According to rVV10, SeOF₂ (seleninyl fluoride) (P1) (under 3 GPa pressure) has a calculated E_g of 3.5 eV. According to HSE06, CaZn₃Al (I4mm) (constrained to the SrZn₃Al lattice) has a calculated E_g of 0.0 eV. According to PET-MAD-S 1.6 (machine-learned potential), WCo (Pmma) (+0.75% biaxial strain in the (001) plane) (remark: without LO-TO splitting) has a highest phonon wavenumber at q = 0 (without LO–TO splitting) of 273 cm-1. According to r2SCAN, ScCd₃AlO₆ (R3m) (under 12 GPa pressure) has a lowest q = 0 optical phonon frequency ν_opt (minus sign if imaginary) of -36.15 cm-1. At the r²SCAN+D3(BJ)+SOC level, Sc₂O₃ (scandium oxide) (Pbcn) shows a mean atomic volume of 11 Å³ per atom. Experimentally, Sc2O3 (Ia-3) has a volume of 11.80 Å³/atom (diffraction). At the SCAN0 level, CaP (calcium monophosphide) (P-6m2) shows a calculated E_g of 1.8 eV. At the PBEsol level, RbKS (P4₂/mmc) shows a harmonic average of the effective mass of holes over crystal directions of 2.414 m0, a shear modulus (VRH average) of 8.42 GPa, a Hill Young's modulus E_H of 21.97 GPa, a C11 of 29.89 GPa and a C12 of 15.00 GPa. At the MACE-MPA-0 (machine-learned potential) level, MgYIr₂Ga₂ (P-3m1) (under biaxial strain of -1% in the (0001) plane) shows an E(ε) − E(0) of 2.562 meV/atom and an average of the two in-plane principal stresses (tension taken as positive) of -2.291 GPa. At the HSE06 level, Mg₃Ir₂PtIn₃ (P-62m) shows a calculated E_g of 0.0 eV. According to OFR2, TaTi₂SiC₄ (P3m1) (uniaxially strained by -2.4% along [0001]) has a mean atomic volume of 13 Å³ per atom. At the SCAN level, Na₂PtP₂ (Cmcm) (remark: doubtful: it includes the strain energy of another functional's geometry) shows a ΔE_f of -0.6 eV atom⁻¹. At the WC level, La₃Y₃Al₂C₂ (Fmmm) shows a near-Fermi-level density of states (DOS, window half-width ≈ 0.4 eV) of 0.684 states/eV per atom. According to PBEsol, ordered Mg₀.₅Cd₀.₅Se (P-4m2) (constrained to the MgCdS₂ lattice) has a calculated lowest direct bandgap of 1.701 eV. According to HSE12s+SOC, Ti₂NbSi₂ (P4/mbm) (uniaxially strained by +1.5% along [110]) has a mean atomic volume of 15 Å³ per atom. According to r2SCAN, ordered In₂S₀.₅Se₀.₅ (C2/m) (under biaxial strain of +1% in the (001) plane) has a lowest q = 0 optical phonon frequency ν_opt (minus sign if imaginary) of 38.48 cm-1. According to PBEsol, Pt₂AlGe (Pmc2₁) has a theoretical density of 12.89 g/cm³, an average nearest-neighbor distance ⟨d_NN⟩ of 2.498 Å, a unit-cell parameter a of 3.662 Å, a unit-cell edge length b of 6.177 Å, a c of 5.579 Å and a mean nearest-neighbour (NN) distance of germanium for a coordination number of 6 of 2.563 Å. According to GW (G0W0 from r²SCAN), ordered ZnSiP₀.₅As₁.₅ (C2) has a calculated lowest direct bandgap of 1.742 eV. At the r2SCAN level, ordered In₀.₇₅Al₀.₂₅As (Pm) shows a mean atomic volume of 27 Å³ per atom. At the PET-OMat-S (machine-learned potential) level, LaNi₃Cu₂ (P6/mmm) (under biaxial strain of -2.4% in the (0001) plane) shows a mean atomic volume of 14 Å³ per atom. At the TM level, Al₅NAs₄ (Imm2) (remark: doubtful: it includes the strain energy of another functional's geometry) shows a ΔE_f of -0.5 eV atom⁻¹. At the r2SCAN level, BeSe₂ (C2/m) (remark: doubtful) shows a calculated E_g of 0.0 eV. At the PBEsol level, AgCd2InSe2S2 (Fmm2) shows a CBM effective mass of 0.06 m0. According to r2SCAN, YHfPt₄Si₂ (P-6m2) (constrained to the YHfPt₄Ga₂ lattice) has a phonon-limited basal-plane resistivity at room temperature of 9.866 μΩ cm, a c-axis electron-phonon resistivity at room temperature of 150.3 μΩ cm, an electron-phonon coupling constant λ of 0.193 and a 300 K electron mean free path of 19.87 nm. At the rVV10 level, Pt3SSe2Te3 (P3m1) (+1% uniaxial strain along [1-100]) (remark: without LO-TO splitting) shows a highest phonon wavenumber at q = 0 (without LO–TO splitting) of 254 cm-1.